Calculations on ordered Mg<sub>0.25</sub>Cd<sub>0.5</sub>Hg<sub>0.25</sub>Te (I-42m, #121) with DFT-LDA yield an E<sub>form</sub> of -0.40 eV atom⁻¹. With GGA-PBEsol, we obtain for In<sub>2</sub>AlAs<sub>2</sub>N (Imm2, #44) a cell volume per atom of 21.0 A^3/atom. Calculations on MgZnGeS4 (I-4) (-2.4% uniaxial strain along [110]) with r²SCAN (remark: without LO-TO splitting) yield a highest-frequency Γ mode without LO–TO splitting of 393 cm-1. Calculations on In2SeS5 (P1) with HSE06+D3(BJ) yield an orientationally averaged effective hole mass (harmonic average) of 1.322 mₑ, an isotropic shear modulus μ (Hill approximation) of 11.04 GPa, a VRH Young's modulus of 28.57 GPa, an ω<sub>max</sub>(Γ) of the simulation cell of 495.7 cm-1, an energy of mixing ΔE<sub>mix</sub> (reference states: InSe<sub>3</sub> and InS<sub>3</sub>, both in space group P1) of -2.507 meV/atom and a ν<sub>H</sub> of 0.294. With DFT-LDA, we obtain for Mg2PtZn (P63/mmc) a N(E) within ~0.2 eV of E<sub>F</sub> of 0.435 states/eV per atom. With PET-OMAD-S (machine-learned potential), we obtain for B7N4P3 (I-4m2) a wavenumber of the lowest-lying optical phonon at the Brillouin zone centre (negative if imaginary) of 188.9 cm-1, an average lattice thermal conductivity at 300 K of 117.4 W m-1 K-1, an in-plane (⊥ c) lattice thermal conductivity at 300 K of 142.4 W m-1 K-1 and a mean κ<sub>lat</sub> of the monoisotopic crystal at T = 300 K of 128.2 W m-1 K-1. Calculations on Y<sub>2</sub>Pt<sub>2</sub>In (Immm, #71) with GGA-PBEsol yield a N(E) within ~0.2 eV of E<sub>F</sub> of 0.582 states/eV per atom, an isotropic shear modulus μ (Hill approximation) of 38.67 GPa, a VRH Young's modulus of 104.4 GPa, an orientationally averaged unscreened plasma frequency of 4.073 eV, a direction-averaged ρλ of 15.69 10⁻¹⁶ Ω m² and a ν<sub>H</sub> of 0.350. Calculations on RbMgAuTe2 (Cmme) with evGW0@r2SCAN yield a theoretical bandgap energy of 3.25 eV. With SG4, we obtain for SrPtGe<sub>3</sub> (Fmm2, #42) a cell volume per atom of 20.1 A^3/atom. With MACE-MPA-0 (machine-learned potential), we obtain for AgInTe2 (R3m) a cell volume per atom of 35.2 A^3/atom. When AgInTe2 (I-42d) is measured, the volume is 33.02 Å³/atom (diffraction). With r²SCAN, we obtain for LaIrGa<sub>3</sub> (I4mm, #107) a cell volume per atom of 19.9 A^3/atom. Calculations on ordered Zn<sub>0.25</sub>Cd<sub>0.25</sub>Hg<sub>0.5</sub>Se<sub>0.25</sub>S<sub>0.5</sub>Te<sub>0.25</sub> (Pm, #6) with WC (remark: doubtful: it includes the strain energy of another functional's geometry) yield an energy of mixing ΔE<sub>mix</sub> (reference states: Cd<sub>2</sub>Hg<sub>2</sub>SeS<sub>2</sub>Te and Zn<sub>2</sub>Hg<sub>2</sub>SeS<sub>2</sub>Te, both in space group Pm) of 1.860 meV/atom. With AM05, we obtain for NiSi<sub>2</sub>P<sub>3</sub> (Imm2, #44) (uniaxially strained by +2% along [100]) a N(E) within ~0.2 eV of E<sub>F</sub> of 0.271 states/eV per atom. Calculations on barium silicide (BaSi<sub>2</sub>) (P6/mmm, #191) (under biaxial strain of -3% in the (11-20) plane) with r²SCAN yield a unit-cell edge length a of 4.057 Å, a c-axis lattice parameter of 4.962 Å, a crystal density of 4.416 g/cc, a mean NN distance of 2.696 Å, a minimum distance from Ba to its nearest neighbors of 3.370 Å and a longest Ba bond length in the first coordination shell of 3.470 Å. Experimentally, unstrained BaSi2 (P6/mmm) has a = 4.39, c = 4.83 Å (diffraction). Experimentally, unstrained BaSi2 (orthorhombic BaSi2 type, Pnma) has a density of 3.68 g/cm³. With r2SCAN+D3(BJ), we obtain for YAlF<sub>6</sub> (Fm-3m, #225) an E<sub>form</sub> of -4.14 eV atom⁻¹. Calculations on LiNbO3-type magnesium metatitanate (R3c, #161) with PBEsol+DMFT yield a maximum long-time d-shell magnetic moment in the paramagnetic phase of 0.027 μ_B and a largest unscreened (instantaneous) d-shell local moment of 1.171 μ_B. Calculations on TaZnAl<sub>2</sub> (I4/mmm, #139) with r²SCAN yield a ρ(300 K) of 16.6 μΩ cm. With r2SCAN+rVV10, we obtain for ordered Sn<sub>0.1</sub>Si<sub>0.3</sub>Ge<sub>0.6</sub> (Cm, #8) (applied [010]–[100] shear of +1.12%) an elastic strain energy of 0.382 meV/atom and a σ<sub>shear</sub> of 0.479 GPa. With MACE-MPA-0 (machine-learned potential), we obtain for TiPdNiIn (F-43m, #216) an isotropic shear modulus μ (Hill approximation) of 24.87 GPa, a VRH Young's modulus of 70.18 GPa, a C<sub>11</sub> of 137.7 GPa, a C<sub>12</sub> of 128.0 GPa, a C<sub>44</sub> of 61.70 GPa and a ν<sub>H</sub> of 0.411. With MACE-MPA-0 (machine-learned potential), we obtain for Cu3In (I4/mmm) (on the lattice of Cu3Al) (remark: without LO-TO splitting) a highest-frequency Γ mode without LO–TO splitting of 269 cm-1. With r²SCAN, we obtain for ordered Si<sub>0.5</sub>Ge<sub>0.125</sub>Sn<sub>0.375</sub> (Pmm2, #25) a longest Si bond length in the first coordination shell of 2.587 Å. Calculations on TiCu4 (I4/m) with GGA-PBEsol yield a N(E) within ~0.2 eV of E<sub>F</sub> of 0.511 states/eV per atom, an isotropic shear modulus μ (Hill approximation) of 57.49 GPa, a VRH Young's modulus of 154.4 GPa, a C<sub>11</sub> of 215.5 GPa, a C<sub>12</sub> of 120.5 GPa and a C<sub>13</sub> of 151.6 GPa. With DFT-LDA, we obtain for Ti2NiAg (Fm-3m) a cell volume per atom of 14.5 A^3/atom. With r²SCAN, we obtain for ZnTe (F-43m) (+1.5% uniaxial strain along [111]) (remark: without LO-TO splitting) a highest-frequency Γ mode without LO–TO splitting of 175 cm-1. As measured, unstrained ZnTe (zinc blende, F-43m) has a highest zone-centre phonon of 177 cm⁻¹ (single crystal, 300 K, off-resonance Raman).